Cr₂CdC [R3m, No. 160] by r2SCAN meta-GGA -> vL (polycrystal) 5.304 km/s, polycrystalline shear wave velocity 2.946 km/s, elastic-constant Debye temperature TD 416.7 K
YLu5Ru4Ni2 [I4/mmm] by r2SCAN meta-GGA -> E_form -0.48 eV per atom
W₃S₂Se₂Te₂ [P3m1, No. 156], P3m1 configuration, 4% heteroatomic pairs by HSE06+D3(BJ) (remark: doubtful: it includes the strain energy of another functional's geometry) -> ΔE relative to the P3m1 ordered structure (0% unlike pairs) -3.265 meV atom⁻¹
Ge2SeTe, sheet by HLE17 (remark: doubtful) -> valence band maximum below the vacuum level 5.41 eV
LiCa₂AgP₂ [P6̄m2, No. 187] by AM05 -> lowest ω_opt(Γ) (< 0 if imaginary) 43.75 cm-1
Sc₃Y₂Al₂N₇ [R3m, No. 160] by HSE06 hybrid DFT -> calculated minimum direct band gap 1.988 eV
L12 YTl₃ by PBEsol+U -> cell volume per atom 25.5 Å³/atom [lab value: volume 25.63 Å³/atom (diffraction)]
Mo3Mn5 [P4/mmm] by PET-OMat-S (machine-learned potential) -> E_form 0.10 eV per atom
cotunnite (PbCl2) [Pnma], +2.25% shear strain between [010] and [100] by GW (G₀W₀@HSE06) -> calculated minimum direct band gap 5.810 eV [lab value: PbCl2 (Pnma): band gap 4.86 eV (probably a direct gap, at an unstated temperature, from optical spectra, on microcrystals embedded in NaCl)]
C₇H₄BrNSe [P2₁, No. 4] by MS1 (remark: doubtful: it includes the strain energy of another functional's geometry) -> E_form 0.08 eV per atom
NiAs-type NbS, uniaxially strained by -2.25% along [112̄0], zero transverse strain by HSE06 hybrid DFT -> calculated Eg 0.00 eV
YRh₂InGe [P4/nmm, No. 129] by SevenNet-0 (machine-learned potential) -> cell volume per atom 19.2 Å³/atom
NaRhS₂ [R3m, No. 160] by DFT (PBEsol) -> E_form -0.81 eV per atom
Ag3CuBr8 [R-3m] by rSCAN (remark: doubtful: it includes the strain energy of another functional's geometry) -> E_form -0.34 eV per atom
SiCl₄ [I4̄3m, No. 217], at 0.5 GPa by DFT-LDA -> calculated minimum direct band gap 6.085 eV
Y₂SbTe [P4/mmm, No. 123] by MACE-MPA-0 (machine-learned potential) -> cell volume per atom 29.6 Å³/atom
Nb₇Ni [R3̄m, No. 166], ε_[112̄0] = +0.5%, uniaxial by PET-OMat-S (machine-learned potential) -> E_strain 0.111 meV atom⁻¹, axial stress under uniaxial loading (tensile positive) 0.401 GPa
SrLi₂InGe [I4mm, No. 107] by WC (remark: doubtful: it includes the strain energy of another functional's geometry) -> E_form -0.40 eV per atom
Sc₅Sb₄Se [I4/m, No. 87] by HSE06 hybrid DFT -> E_form -1.27 eV per atom
W₂RuCu [P4/mmm, No. 123] by DFT-LDA -> E_form 0.19 eV per atom
CsHgTlCl6 [P312] by PET-MAD-S 1.6 (machine-learned potential) (remark: without LO-TO splitting) -> highest Γ-point phonon frequency 235 cm-1
BaSrCa₄P₂Sb₂ [I4mm, No. 107] by HSE06 hybrid DFT -> a 7.460 Å, c-axis length 13.23 Å, ρ 3.115 g/cm3, avg. NN distance rNN 2.897 Å
PbMnWO₆ [P312, No. 149], up-up-down-down spin configuration by HSE06 hybrid DFT -> magnetic moment 0.00 μB/atom
RuBi₄Br₂ [I4/m, No. 87] by rev-vdW-DF2 -> E_form -0.38 eV per atom
ZrMoSi [I4/mmm, No. 139] by WC -> cell volume per atom 16.9 Å³/atom
C20H8N2S4 [P21/c], at 1 GPa by HSE06+D3 -> calculated Eg 2.62 eV
Hg₃CdS₂Se₂ [R3̄m, No. 166] by r2SCAN meta-GGA -> E_form -0.22 eV per atom
Ni₂Co₃ [I4/mmm, No. 139] by DFT (PBEsol) -> magnetic moment 1.23 μB/atom [lab value: Co0.6Ni0.4 (alloy, Fm-3m): saturation moment per atom 1.33 μB]
AlB₆As₇ [R3, No. 146] by PET-OMat-S (machine-learned potential) (remark: without LO-TO splitting) -> highest Γ-point phonon frequency 655 cm-1
Nb3Au [Pm-3n], +3% biaxial strain in the (111) plane, other dimensions held by r2SCAN meta-GGA (remark: doubtful) -> E_strain 36.81 meV atom⁻¹
W₃MoO₁₂ [I4mm, No. 107], (110) biaxial strain, ε = +2% by DFT (PBEsol) (remark: doubtful) -> electron effective mass 0.23 mₑ
AgBC₄PN₃ [R3m, No. 160], ε_[112̄0] = -1.2%, uniaxial by DFT (PBEsol) -> cell volume per atom 19.9 Å³/atom